Relaxed structures from a DFT study of interstitial Mo in C (Fd-3m)

They can include metastable forms and reference structures, such as a clean host or a free molecule. Learned potentials proposed many of the starting structures, and made any amorphous part.

A periodic cell (C128Mo, charge +1, net moment 1 μB), relaxed in r2SCAN with forces of up to 0.60 eV/Å left:
129
Lattice="7.1195 -7.1195 0 7.1195 0 7.1195 0 -7.1195 7.1195" pbc="T T T"
C 3.095 -2.254 1.307
C 1.309 -0.449 1.322
C 6.697 -5.771 1.371
C 4.9 -3.987 1.359
C 7.542 -8.46 2.22
C 5.79 -6.67 2.239
C 4.005 -4.894 2.234
C 2.207 -3.128 2.224
C 2.96 -0.583 2.976
C 6.676 -7.559 3.121
C 4.898 -5.783 3.122
C 8.46 -5.789 3.127
C 3.11 -4.015 3.113
C 6.685 -4.008 3.121
C 4.903 -2.292 3.059
C 1.31 -2.238 3.112
C 7.582 -10.21 4.013
C 9.294 -8.491 3.982
C 5.79 -8.441 4.01
C 4.006 -6.671 4.009
C 7.565 -6.669 4.01
C 2.229 -4.891 4.011
C 5.787 -4.895 4.008
C 3.999 -3.138 3.989
C 4.744 -0.752 4.59
C 6.696 -9.309 4.908
C 4.898 -7.558 4.897
C 8.461 -7.551 4.889
C 3.119 -5.782 4.897
C 6.675 -5.781 4.898
C 1.368 -3.977 4.911
C 4.895 -4.01 4.891
C 8.43 -3.976 4.898
C 3.085 -2.255 4.878
C 6.684 -2.241 4.884
C 10.051 -5.601 5.074
C 11.096 -8.49 5.723
C 7.656 -11.952 5.848
C 5.807 -10.159 5.842
C 9.354 -10.229 5.785
C 4.005 -8.445 5.785
C 7.583 -8.432 5.787
C 2.229 -6.668 5.789
C 5.787 -6.672 5.784
C 9.316 -6.648 5.815
C 4.008 -4.895 5.784
C 7.552 -4.887 5.792
C 5.782 -3.118 5.777
C 6.704 -11.084 6.715
C 4.9 -9.32 6.692
C 8.475 -9.329 6.678
C 3.11 -7.567 6.665
C 6.685 -7.559 6.672
C 10.257 -7.545 6.653
C 1.369 -5.769 6.702
C 4.895 -5.789 6.669
C 8.43 -5.781 6.703
C 3.124 -4.003 6.676
C 6.664 -4.005 6.675
C 4.894 -2.223 6.652
C 8.432 -2.21 6.671
C 6.702 -0.457 6.707
C 10.188 -3.919 6.76
C 12.08 -5.75 6.863
C 5.795 -8.464 7.545
C 3.998 -6.69 7.541
C 7.582 -13.787 7.589
C 5.808 -11.957 7.64
C 9.354 -12.013 7.57
C 3.999 -10.213 7.586
C 7.59 -10.212 7.587
C 11.129 -10.236 7.562
C 2.207 -8.455 7.552
C 12.892 -8.454 7.563
C 9.367 -8.443 7.56
C 7.566 -6.67 7.569
C 11.139 -6.674 7.603
C 5.782 -4.902 7.561
C 9.319 -4.885 7.598
C 7.548 -3.115 7.565
C 4.902 -7.62 8.387
C 3.084 -5.802 8.424
C 6.683 -5.796 8.439
C 8.475 -11.121 8.47
C 6.69 -9.34 8.459
C 10.25 -9.342 8.456
C 8.471 -7.559 8.453
C 12.019 -7.568 8.473
C 10.232 -5.78 8.472
C 4.893 -4.028 8.457
C 8.433 -4.008 8.469
C 6.657 -2.229 8.451
C 5.821 -6.735 9.247
C 9.293 -13.817 9.308
C 11.095 -12.075 9.309
C 5.796 -10.254 9.334
C 12.891 -10.236 9.346
C 3.978 -8.54 9.259
C 7.588 -8.453 9.345
C 11.129 -8.449 9.35
C 7.583 -12.011 9.366
C 9.367 -10.238 9.354
C 9.346 -6.67 9.353
C 7.555 -4.903 9.351
C 4.742 -6.09 9.928
C 8.47 -9.345 10.239
C 12.018 -9.327 10.231
C 6.688 -7.575 10.224
C 10.238 -7.559 10.239
C 8.459 -5.78 10.241
C 6.702 -3.973 10.224
C 10.255 -11.144 10.253
C 4.012 -7.103 10.696
C 9.315 -11.983 11.149
C 7.566 -10.23 11.129
C 11.136 -10.195 11.124
C 5.822 -8.553 11.064
C 9.345 -8.446 11.128
C 7.582 -6.659 11.141
C 13.105 -11.767 11.277
Mo 11.91 -13.059 11.858
C 10.23 -9.326 12.019
C 8.458 -7.558 12.019
C 12.073 -10.938 12.052
C 6.854 -5.689 12.111
C 9.318 -10.2 12.915
C 7.554 -8.448 12.897
C 10.977 -11.866 13.043
C 13.105 -13.642 13.154

A periodic cell (C128Mo, charge +2), relaxed in r2SCAN with forces of up to 0.56 eV/Å left:
129
Lattice="7.1195 -7.1195 0 7.1195 0 7.1195 0 -7.1195 7.1195" pbc="T T T"
C 6.672 -5.74 1.338
C 4.884 -3.99 1.342
C 1.592 -1.285 1.557
C 2.795 -1.981 1.921
C 5.806 -6.676 2.211
C 4 -4.891 2.228
C 7.493 -8.682 2.303
C 2.163 -3.19 2.408
C 6.708 -7.587 3.091
C 4.909 -5.777 3.103
C 8.461 -5.721 3.122
C 6.658 -3.981 3.105
C 4.885 -2.206 3.144
C 3.119 -4.032 3.162
C 3.121 -0.356 3.194
C 1.254 -2.343 3.286
C 5.803 -8.456 3.99
C 4.014 -6.658 3.985
C 7.587 -6.679 3.985
C 2.224 -4.9 4.024
C 5.784 -4.885 3.996
C 4 -3.109 4.027
C 7.513 -10.29 4.094
C 9.311 -8.442 4.068
C 4.938 -7.534 4.849
C 8.429 -4.041 4.843
C 6.668 -9.349 4.915
C 8.447 -7.552 4.922
C 3.123 -5.754 4.874
C 6.682 -5.788 4.873
C 10.234 -5.777 4.904
C 1.333 -4.017 4.931
C 4.895 -3.994 4.895
C 3.113 -2.211 4.919
C 6.642 -2.215 4.874
C 4.9 -0.433 4.92
C 4.068 -8.404 5.705
C 7.564 -12.003 5.799
C 5.803 -10.234 5.767
C 9.341 -10.219 5.8
C 7.554 -8.446 5.801
C 11.126 -8.444 5.801
C 5.801 -6.661 5.773
C 9.343 -6.666 5.8
C 2.228 -6.612 5.753
C 4.011 -4.871 5.782
C 7.555 -4.916 5.77
C 5.773 -3.115 5.784
C 8.223 -2.413 6.505
C 4.958 -9.366 6.643
C 3.24 -7.325 6.558
C 10.26 -4.077 6.642
C 6.679 -11.113 6.682
C 8.452 -9.329 6.686
C 6.671 -7.556 6.681
C 10.236 -7.556 6.686
C 8.451 -5.786 6.68
C 12.022 -5.787 6.683
C 1.355 -5.721 6.655
C 4.927 -5.749 6.667
C 6.641 -4.051 6.666
C 3.127 -3.971 6.674
C 4.9 -2.215 6.681
C 6.7 -0.449 6.706
Mo 2.723 -9.003 7.222
C 4.113 -10.349 7.438
C 7.494 -3.193 7.55
C 7.576 -13.71 7.559
C 5.785 -12.002 7.57
C 9.363 -11.955 7.56
C 7.559 -10.214 7.571
C 11.13 -10.215 7.57
C 5.779 -8.451 7.571
C 12.911 -8.459 7.583
C 9.343 -8.442 7.572
C 7.559 -6.671 7.572
C 11.129 -6.672 7.572
C 4.051 -6.591 7.56
C 5.781 -4.897 7.564
C 9.348 -4.906 7.576
C 1.473 -7.127 8.421
C 8.456 -11.09 8.456
C 6.666 -9.329 8.461
C 10.238 -9.328 8.456
C 4.876 -7.555 8.46
C 8.452 -7.556 8.459
C 12.025 -7.561 8.457
C 6.668 -5.788 8.461
C 10.239 -5.786 8.462
C 3.183 -5.671 8.452
C 4.9 -3.995 8.459
C 8.449 -4.024 8.474
C 6.623 -2.302 8.462
C 7.558 -11.974 9.345
C 5.762 -10.206 9.345
C 9.344 -10.211 9.345
C 7.556 -8.441 9.346
C 11.128 -8.444 9.344
C 9.342 -6.669 9.347
C 9.435 -13.605 9.37
C 11.154 -11.965 9.35
C 12.878 -10.265 9.353
C 5.776 -6.671 9.354
C 7.554 -4.91 9.359
C 3.994 -8.385 9.473
C 10.239 -11.099 10.233
C 8.445 -9.329 10.227
C 12.015 -9.34 10.23
C 6.668 -7.56 10.24
C 10.24 -7.551 10.225
C 4.896 -5.774 10.247
C 8.455 -5.788 10.246
C 6.658 -4.029 10.258
C 9.345 -12 11.119
C 12.9 -12.026 11.134
C 7.545 -10.223 11.105
C 11.129 -10.226 11.117
C 5.771 -8.443 11.132
C 9.337 -8.436 11.106
C 7.559 -6.672 11.132
C 11.129 -13.758 11.17
C 12.016 -11.125 12.009
C 10.225 -9.324 11.96
C 8.457 -7.558 12.013
C 6.678 -5.786 12.031
C 9.29 -10.306 12.806
C 12.918 -13.795 12.929
C 11.131 -12.041 12.879
C 7.527 -8.456 12.881

A periodic cell (C128Mo, charge +2), relaxed in r2SCAN with forces of up to 0.34 eV/Å left:
129
Lattice="7.1195 -7.1195 0 7.1195 0 7.1195 0 -7.1195 7.1195" pbc="T T T"
C 6.664 -5.786 1.338
C 4.883 -4.004 1.342
C 3.107 -2.228 1.343
C 1.327 -0.451 1.335
C 7.554 -8.472 2.219
C 5.776 -6.679 2.226
C 3.994 -4.895 2.229
C 2.215 -3.118 2.232
C 6.671 -7.585 3.104
C 4.9 -5.813 3.084
C 8.462 -5.794 3.106
C 3.103 -4.007 3.12
C 6.692 -4.02 3.086
C 1.327 -2.236 3.121
C 4.886 -2.224 3.119
C 3.112 -0.45 3.121
C 5.846 -4.967 3.901
C 7.548 -10.235 4.016
C 5.777 -8.464 4.01
C 9.345 -8.47 4.011
C 4.002 -6.692 3.998
C 7.587 -6.713 3.977
C 2.209 -4.88 4.022
C 4.009 -3.132 3.992
C 4.986 -4.107 4.694
C 6.722 -5.843 4.846
C 6.664 -9.351 4.905
C 4.901 -7.606 4.877
C 8.461 -7.583 4.896
C 3.084 -5.812 4.877
C 10.23 -5.786 4.903
C 1.318 -3.997 4.924
C 8.483 -4.02 4.877
C 3.113 -2.236 4.929
C 6.692 -2.21 4.877
C 4.876 -0.438 4.923
C 4.165 -5.143 5.546
C 6.02 -3.288 5.551
C 5.846 -6.788 5.723
C 7.665 -4.967 5.723
C 7.544 -12.004 5.803
C 5.769 -10.234 5.797
C 9.29 -10.19 5.827
C 3.994 -8.461 5.794
C 7.556 -8.464 5.79
C 11.064 -8.412 5.827
C 2.21 -6.667 5.81
C 9.34 -6.68 5.789
C 4.987 -5.995 6.583
C 6.874 -4.105 6.586
C 6.655 -11.118 6.691
C 4.883 -9.348 6.685
C 8.403 -9.303 6.705
C 3.103 -7.571 6.683
C 6.692 -7.605 6.67
C 10.181 -7.523 6.705
C 1.317 -5.766 6.691
C 8.484 -5.812 6.669
C 11.996 -5.777 6.691
C 10.226 -4.004 6.685
C 8.449 -2.225 6.682
C 6.644 -0.44 6.691
Mo 4.793 -3.918 6.773
C 9.985 -10.898 6.912
C 11.775 -9.108 6.909
C 6.02 -5.139 7.403
C 7.55 -13.794 7.574
C 5.769 -12.012 7.575
C 9.289 -11.982 7.619
C 3.993 -10.235 7.574
C 7.529 -10.22 7.589
C 2.215 -8.458 7.571
C 5.772 -8.461 7.572
C 9.255 -8.378 7.615
C 12.858 -8.413 7.618
C 4.008 -6.697 7.557
C 7.571 -6.693 7.566
C 11.097 -6.652 7.589
C 9.339 -4.896 7.573
C 7.576 -3.134 7.556
C 10.834 -9.962 7.851
C 8.402 -11.104 8.506
C 6.649 -9.336 8.473
C 4.886 -7.57 8.464
C 8.405 -7.525 8.491
C 11.981 -7.525 8.505
C 3.113 -5.761 8.454
C 6.693 -5.814 8.48
C 10.215 -5.77 8.473
C 8.45 -4.008 8.465
C 6.638 -2.238 8.452
C 10.045 -9.169 8.64
C 11.774 -10.9 8.702
C 9.345 -13.799 9.339
C 7.555 -12.02 9.345
C 5.773 -10.236 9.348
C 11.064 -11.983 9.397
C 9.254 -10.194 9.431
C 12.858 -10.192 9.396
C 3.994 -8.457 9.351
C 7.522 -8.436 9.374
C 11.068 -8.379 9.43
C 5.758 -6.667 9.357
C 9.313 -6.644 9.374
C 7.545 -4.881 9.357
C 10.181 -11.104 10.285
C 8.405 -9.318 10.285
C 11.981 -9.304 10.284
C 6.644 -7.55 10.259
C 10.198 -7.527 10.283
C 4.876 -5.767 10.25
C 8.429 -5.764 10.259
C 6.645 -4 10.25
C 11.11 -13.793 11.135
C 9.341 -12.02 11.129
C 12.881 -12.006 11.142
C 7.57 -10.243 11.117
C 5.758 -8.452 11.141
C 7.537 -6.66 11.15
C 11.097 -10.221 11.157
C 9.312 -8.434 11.165
C 11.996 -11.119 12.033
C 10.216 -9.336 12.038
C 8.429 -7.55 12.047
C 6.653 -5.774 12.035
C 12.882 -13.787 12.923
C 11.11 -12.012 12.917
C 9.339 -10.237 12.913
C 7.544 -8.453 12.929

A periodic cell (C128Mo, charge +1, net moment 1 μB), relaxed in r2SCAN with forces of up to 0.65 eV/Å left:
129
Lattice="7.1195 -7.1195 0 7.1195 0 7.1195 0 -7.1195 7.1195" pbc="T T T"
C 6.691 -5.767 1.316
C 1.292 -0.397 1.342
C 4.146 -4.157 1.498
C 2.909 -2.036 1.6
C 7.527 -8.427 2.226
C 5.754 -6.638 2.205
C 2.127 -3.09 2.305
C 3.76 -5.048 2.383
C 6.651 -7.53 3.098
C 4.848 -5.785 3.124
C 8.445 -5.763 3.103
C 6.691 -3.976 3.105
C 1.27 -2.205 3.149
C 4.895 -2.218 3.101
C 3.105 -0.399 3.144
C 2.998 -4.015 3.209
C 7.544 -10.216 4.003
C 5.778 -8.427 3.981
C 9.324 -8.434 4.011
C 3.991 -6.67 4.009
C 7.547 -6.65 3.99
C 5.754 -4.864 3.976
C 3.985 -3.118 4.002
C 2.161 -4.896 4.054
C 6.699 -9.322 4.851
C 4.89 -7.52 4.861
C 8.444 -7.545 4.885
C 3.097 -5.781 4.908
C 6.65 -5.758 4.869
C 10.224 -5.803 4.859
C 1.317 -3.995 4.902
C 4.879 -3.991 4.887
C 8.412 -4.001 4.857
C 3.107 -2.209 4.888
C 6.663 -2.217 4.892
C 4.886 -0.434 4.893
C 5.854 -10.2 5.721
C 4.054 -8.394 5.734
C 7.584 -12.002 5.761
C 9.343 -10.22 5.777
C 7.572 -8.428 5.768
C 11.114 -8.44 5.78
C 2.216 -6.673 5.792
C 9.323 -6.672 5.774
C 5.778 -6.64 5.765
C 3.991 -4.883 5.782
C 7.527 -4.886 5.767
C 5.766 -3.101 5.779
C 5.15 -9.155 6.496
C 10.031 -4.261 6.499
C 6.752 -11.107 6.61
C 8.472 -9.319 6.659
C 3.123 -7.541 6.686
C 6.698 -7.509 6.66
C 10.226 -7.549 6.668
C 1.337 -5.774 6.672
C 4.887 -5.765 6.667
C 8.39 -5.809 6.664
C 12.015 -5.763 6.678
C 3.111 -3.99 6.669
C 6.651 -3.994 6.666
C 4.882 -2.21 6.67
C 8.421 -2.227 6.687
C 6.663 -0.433 6.677
Mo 3.774 -10.014 7.354
C 5.918 -11.997 7.485
C 7.605 -10.203 7.543
C 5.854 -8.381 7.541
C 7.553 -13.775 7.564
C 9.345 -12 7.559
C 11.115 -10.219 7.56
C 2.162 -8.397 7.606
C 9.342 -8.437 7.559
C 12.885 -8.439 7.561
C 4.001 -6.653 7.565
C 7.543 -6.663 7.556
C 11.103 -6.664 7.577
C 9.247 -4.965 7.551
C 5.768 -4.88 7.56
C 7.532 -3.108 7.567
C 5.334 -10.927 8.266
C 8.466 -11.105 8.444
C 6.754 -9.27 8.448
C 10.23 -9.329 8.449
C 4.889 -7.543 8.446
C 4.883 -3.99 8.449
C 8.436 -7.562 8.454
C 11.998 -7.548 8.451
C 10.116 -5.871 8.475
C 3.11 -5.767 8.453
C 6.655 -5.774 8.451
C 8.412 -3.998 8.457
C 6.651 -2.207 8.453
C 9.33 -13.765 9.346
C 7.569 -11.993 9.333
C 11.116 -12 9.34
C 9.344 -10.219 9.339
C 12.887 -10.221 9.34
C 5.919 -10.143 9.335
C 7.585 -8.421 9.342
C 11.111 -8.443 9.342
C 5.772 -6.662 9.344
C 3.984 -8.399 9.397
C 9.28 -6.716 9.355
C 7.533 -4.89 9.35
C 10.228 -11.113 10.225
C 8.457 -9.332 10.234
C 12.007 -9.328 10.225
C 6.665 -7.555 10.234
C 10.216 -7.569 10.24
C 4.884 -5.772 10.232
C 8.414 -5.79 10.249
C 6.655 -3.991 10.234
C 11.112 -13.782 11.122
C 9.331 -12.005 11.105
C 12.891 -12.004 11.122
C 7.553 -10.223 11.115
C 11.121 -10.225 11.112
C 9.336 -8.452 11.132
C 5.772 -8.447 11.123
C 7.539 -6.673 11.133
C 12.008 -11.106 12.003
C 10.242 -9.347 12.001
C 8.445 -7.563 12.022
C 6.665 -5.774 12.015
C 12.892 -13.784 12.907
C 11.104 -12.057 12.859
C 9.283 -10.266 12.858
C 7.548 -8.446 12.906

A periodic cell (C128Mo, charge -1, net moment 1 μB), relaxed in r2SCAN with forces of up to 0.62 eV/Å left:
129
Lattice="7.1195 -7.1195 0 7.1195 0 7.1195 0 -7.1195 7.1195" pbc="T T T"
C 1.34 -0.449 1.344
C 6.68 -5.782 1.355
C 4.907 -4 1.363
C 3.128 -2.222 1.359
C 7.555 -8.444 2.24
C 5.762 -6.672 2.223
C 3.99 -4.893 2.242
C 2.223 -3.076 2.285
C 6.667 -7.583 3.091
C 4.84 -5.791 3.097
C 8.476 -5.784 3.116
C 3.113 -3.996 3.146
C 6.653 -3.988 3.099
C 1.341 -2.214 3.133
C 4.9 -2.226 3.127
C 3.148 -0.463 3.093
C 7.566 -10.219 4.032
C 5.776 -8.456 4.018
C 9.352 -8.48 3.979
C 3.978 -6.687 4.022
C 7.543 -6.725 3.958
C 5.707 -4.954 3.961
C 2.222 -4.888 4.033
C 4.005 -3.114 4.026
C 6.501 -5.993 4.741
C 8.483 -7.611 4.822
C 10.445 -5.895 4.752
C 6.682 -9.328 4.916
C 4.862 -7.595 4.92
C 3.104 -5.788 4.918
C 1.336 -3.995 4.919
C 4.864 -4.015 4.93
C 3.116 -2.221 4.904
C 6.647 -2.184 4.889
C 4.927 -0.456 4.891
C 9.113 -4.374 5.173
Mo 7.331 -4.464 5.415
C 9.491 -6.759 5.534
C 7.569 -12.009 5.806
C 5.8 -10.225 5.806
C 9.342 -10.222 5.803
C 4.002 -8.468 5.801
C 7.587 -8.429 5.789
C 11.111 -8.431 5.796
C 2.221 -6.68 5.806
C 5.748 -6.709 5.78
C 8.797 -5.612 5.842
C 3.987 -4.895 5.811
C 5.691 -3.038 5.864
C 10.224 -7.528 6.644
C 6.686 -11.117 6.697
C 4.917 -9.336 6.7
C 8.456 -9.323 6.686
C 3.117 -7.571 6.69
C 6.699 -7.523 6.681
C 1.337 -5.784 6.695
C 4.89 -5.774 6.69
C 12.048 -5.79 6.694
C 3.103 -3.994 6.697
C 8.454 -2.25 6.689
C 4.836 -2.17 6.701
C 6.681 -0.448 6.694
C 10.319 -3.994 6.789
C 6.485 -3.813 6.928
C 8.27 -5.495 7.048
C 7.565 -13.794 7.582
C 5.799 -12.01 7.589
C 9.342 -12.009 7.582
C 4.051 -10.228 7.621
C 7.571 -10.22 7.58
C 11.09 -10.21 7.594
C 2.226 -8.464 7.576
C 5.809 -8.434 7.57
C 9.327 -8.412 7.563
C 12.88 -8.425 7.59
C 4.008 -6.673 7.575
C 7.539 -6.615 7.64
C 11.098 -6.642 7.564
C 5.732 -4.859 7.638
C 9.334 -4.793 7.746
C 7.533 -3.052 7.658
C 8.457 -11.116 8.471
C 6.682 -9.333 8.468
C 10.211 -9.319 8.471
C 4.912 -7.557 8.461
C 8.442 -7.537 8.476
C 11.988 -7.543 8.461
C 3.121 -5.781 8.462
C 6.646 -5.766 8.514
C 10.221 -5.758 8.5
C 4.857 -3.991 8.5
C 6.663 -2.175 8.506
C 8.456 -3.926 8.569
C 9.354 -13.8 9.342
C 5.774 -10.236 9.345
C 4.017 -8.459 9.34
C 7.571 -12.004 9.361
C 11.134 -12.004 9.35
C 9.337 -10.227 9.365
C 12.892 -10.217 9.378
C 7.575 -8.44 9.356
C 11.108 -8.443 9.363
C 5.797 -6.66 9.357
C 9.336 -6.668 9.375
C 7.555 -4.868 9.402
C 10.275 -11.121 10.218
C 6.683 -7.558 10.248
C 4.941 -5.789 10.219
C 8.438 -9.35 10.262
C 12.01 -9.337 10.257
C 10.214 -7.572 10.264
C 8.451 -5.775 10.268
C 6.673 -3.987 10.272
C 11.245 -13.848 11.055
C 9.533 -12.08 11.056
C 12.92 -12.011 11.143
C 11.14 -10.236 11.141
C 7.463 -10.148 11.06
C 5.781 -8.444 11.14
C 7.57 -6.675 11.148
C 9.336 -8.477 11.157
C 12.041 -11.124 12.038
C 10.256 -9.361 12.048
C 8.456 -7.573 12.038
C 6.687 -5.784 12.035
C 12.924 -13.802 12.92
C 11.2 -12.048 12.924
C 7.564 -8.464 12.917
C 9.486 -10.269 12.983

A periodic cell (C128Mo, charge +2), relaxed in r2SCAN with forces of up to 0.49 eV/Å left:
129
Lattice="7.1195 -7.1195 0 7.1195 0 7.1195 0 -7.1195 7.1195" pbc="T T T"
C 6.683 -5.764 1.319
C 1.302 -0.403 1.354
C 4.105 -4.14 1.482
C 2.94 -2.056 1.641
C 7.529 -8.429 2.229
C 5.754 -6.639 2.203
C 2.125 -3.091 2.319
C 3.766 -5.041 2.368
C 6.652 -7.528 3.097
C 4.852 -5.779 3.116
C 8.443 -5.763 3.104
C 6.683 -3.978 3.102
C 4.898 -2.211 3.115
C 2.997 -4.003 3.214
C 1.267 -2.202 3.156
C 3.104 -0.396 3.151
C 7.541 -10.218 4.007
C 5.779 -8.424 3.976
C 9.323 -8.434 4.016
C 3.991 -6.662 4.001
C 7.548 -6.65 3.99
C 5.754 -4.863 3.976
C 3.986 -3.115 4.01
C 2.163 -4.899 4.054
C 4.897 -7.508 4.848
C 6.695 -9.318 4.851
C 8.442 -7.546 4.886
C 3.1 -5.778 4.906
C 6.653 -5.757 4.867
C 10.224 -5.811 4.857
C 1.316 -3.993 4.904
C 4.88 -3.991 4.89
C 8.425 -4.015 4.867
C 3.106 -2.209 4.894
C 6.668 -2.219 4.896
C 4.889 -0.437 4.896
C 5.85 -10.203 5.722
C 4.062 -8.375 5.717
C 7.581 -12.005 5.765
C 9.34 -10.221 5.78
C 7.569 -8.429 5.769
C 11.115 -8.444 5.782
C 2.217 -6.669 5.789
C 9.323 -6.678 5.774
C 5.779 -6.636 5.763
C 3.992 -4.88 5.784
C 7.53 -4.889 5.769
C 5.769 -3.103 5.781
C 5.142 -9.146 6.488
C 10.066 -4.308 6.526
C 6.742 -11.104 6.613
C 8.467 -9.321 6.661
C 10.225 -7.556 6.668
C 3.131 -7.53 6.68
C 6.695 -7.511 6.657
C 1.337 -5.774 6.674
C 4.889 -5.762 6.667
C 8.386 -5.817 6.661
C 12.017 -5.778 6.673
C 3.11 -3.989 6.671
C 6.654 -3.995 6.668
C 4.885 -2.213 6.671
C 8.423 -2.227 6.689
C 6.668 -0.437 6.678
Mo 3.7 -9.954 7.295
C 5.893 -11.999 7.48
C 7.598 -10.204 7.544
C 5.849 -8.38 7.544
C 7.556 -13.778 7.561
C 9.343 -11.999 7.56
C 11.115 -10.221 7.56
C 2.18 -8.398 7.599
C 9.34 -8.442 7.56
C 12.889 -8.442 7.562
C 7.541 -6.667 7.558
C 11.103 -6.674 7.574
C 4.004 -6.648 7.567
C 9.244 -4.982 7.554
C 5.77 -4.88 7.561
C 7.536 -3.11 7.569
C 5.283 -10.895 8.233
C 8.462 -11.105 8.445
C 6.743 -9.271 8.444
C 10.23 -9.332 8.449
C 4.891 -7.538 8.449
C 8.434 -7.567 8.453
C 11.999 -7.552 8.45
C 10.113 -5.882 8.466
C 3.109 -5.765 8.454
C 6.656 -5.774 8.451
C 4.885 -3.991 8.45
C 8.416 -4 8.459
C 6.654 -2.209 8.455
C 9.333 -13.764 9.349
C 7.563 -11.991 9.331
C 11.117 -12 9.34
C 9.343 -10.22 9.339
C 12.889 -10.222 9.34
C 5.894 -10.135 9.334
C 7.581 -8.424 9.345
C 11.112 -8.445 9.34
C 5.775 -6.66 9.347
C 3.996 -8.389 9.413
C 9.28 -6.719 9.357
C 7.536 -4.892 9.351
C 10.229 -11.114 10.225
C 8.457 -9.334 10.234
C 12.008 -9.327 10.223
C 6.667 -7.556 10.236
C 10.219 -7.568 10.238
C 4.885 -5.772 10.232
C 8.417 -5.79 10.249
C 6.656 -3.992 10.234
C 11.117 -13.784 11.124
C 9.335 -12.009 11.106
C 12.894 -12.007 11.12
C 7.558 -10.22 11.119
C 11.124 -10.227 11.109
C 5.779 -8.445 11.13
C 9.336 -8.45 11.129
C 7.542 -6.673 11.133
C 12.01 -11.109 12
C 10.251 -9.339 11.991
C 8.448 -7.562 12.022
C 6.667 -5.776 12.016
C 11.117 -12.075 12.85
C 12.899 -13.791 12.906
C 9.302 -10.255 12.863
C 7.553 -8.446 12.906

A periodic cell (C128Mo), relaxed in r2SCAN with forces of up to 0.78 eV/Å left:
129
Lattice="7.1195 -7.1195 0 7.1195 0 7.1195 0 -7.1195 7.1195" pbc="T T T"
C 6.702 -5.77 1.314
C 1.285 -0.394 1.333
C 4.175 -4.168 1.508
C 2.894 -2.021 1.566
C 7.524 -8.425 2.225
C 5.754 -6.636 2.205
C 2.131 -3.088 2.293
C 3.752 -5.051 2.391
C 6.648 -7.53 3.1
C 4.842 -5.788 3.128
C 8.449 -5.764 3.103
C 6.702 -3.974 3.11
C 1.272 -2.207 3.142
C 4.897 -2.227 3.087
C 3.108 -0.403 3.138
C 2.997 -4.026 3.205
C 7.544 -10.214 4
C 5.775 -8.428 3.985
C 9.324 -8.434 4.006
C 3.989 -6.673 4.013
C 7.547 -6.65 3.99
C 5.754 -4.865 3.976
C 3.983 -3.121 3.993
C 2.158 -4.894 4.055
C 6.697 -9.324 4.852
C 4.882 -7.529 4.868
C 8.445 -7.545 4.885
C 3.093 -5.782 4.908
C 6.648 -5.76 4.869
C 10.227 -5.797 4.862
C 1.317 -3.995 4.9
C 4.877 -3.991 4.883
C 8.404 -3.993 4.853
C 3.108 -2.209 4.883
C 6.659 -2.215 4.888
C 4.885 -0.431 4.891
C 5.854 -10.2 5.728
C 4.044 -8.408 5.748
C 7.587 -11.999 5.758
C 9.344 -10.218 5.774
C 7.571 -8.428 5.768
C 11.113 -8.437 5.777
C 2.216 -6.674 5.793
C 9.324 -6.666 5.774
C 5.775 -6.645 5.768
C 3.991 -4.883 5.78
C 7.524 -4.885 5.764
C 5.764 -3.101 5.776
C 5.139 -9.168 6.509
C 10.012 -4.227 6.479
C 6.761 -11.11 6.609
C 8.475 -9.317 6.658
C 3.115 -7.549 6.688
C 6.697 -7.512 6.664
C 10.228 -7.543 6.668
C 1.337 -5.775 6.67
C 4.884 -5.768 6.666
C 8.392 -5.801 6.666
C 12.016 -5.747 6.687
C 3.111 -3.989 6.667
C 6.648 -3.993 6.665
C 4.881 -2.208 6.667
C 8.42 -2.224 6.683
C 6.659 -0.429 6.674
Mo 3.826 -10.079 7.418
C 5.944 -11.996 7.492
C 7.611 -10.201 7.541
C 5.853 -8.388 7.541
C 9.25 -4.953 7.548
C 7.552 -13.775 7.564
C 9.346 -12 7.557
C 11.114 -10.218 7.558
C 2.151 -8.392 7.606
C 9.344 -8.433 7.558
C 12.883 -8.436 7.56
C 3.998 -6.658 7.564
C 7.544 -6.661 7.554
C 11.103 -6.652 7.581
C 5.765 -4.881 7.559
C 7.53 -3.105 7.564
C 5.377 -10.958 8.299
C 8.469 -11.105 8.444
C 10.231 -9.327 8.449
C 4.888 -7.547 8.444
C 6.654 -5.773 8.45
C 4.882 -3.99 8.449
C 6.762 -9.27 8.45
C 8.436 -7.56 8.454
C 11.996 -7.543 8.45
C 10.117 -5.864 8.486
C 3.109 -5.768 8.451
C 8.412 -3.995 8.455
C 6.649 -2.205 8.452
C 9.329 -13.767 9.343
C 7.576 -11.995 9.335
C 11.115 -12 9.339
C 5.945 -10.152 9.336
C 9.345 -10.217 9.34
C 12.885 -10.219 9.34
C 7.588 -8.418 9.339
C 11.11 -8.44 9.342
C 5.77 -6.662 9.342
C 7.532 -4.888 9.348
C 3.979 -8.406 9.383
C 9.277 -6.715 9.353
C 10.228 -11.112 10.227
C 8.456 -9.33 10.234
C 12.003 -9.327 10.227
C 6.663 -7.555 10.231
C 10.213 -7.568 10.241
C 4.883 -5.772 10.231
C 8.412 -5.789 10.248
C 6.654 -3.99 10.233
C 11.108 -13.781 11.121
C 9.329 -12.003 11.107
C 12.889 -12.002 11.122
C 7.552 -10.225 11.115
C 11.118 -10.224 11.117
C 9.335 -8.453 11.133
C 5.768 -8.448 11.117
C 7.536 -6.672 11.131
C 12.008 -11.104 12.006
C 10.234 -9.348 12.008
C 8.443 -7.562 12.021
C 6.663 -5.772 12.015
C 9.269 -10.267 12.85
C 12.887 -13.777 12.908
C 11.098 -12.043 12.865
C 7.544 -8.445 12.905
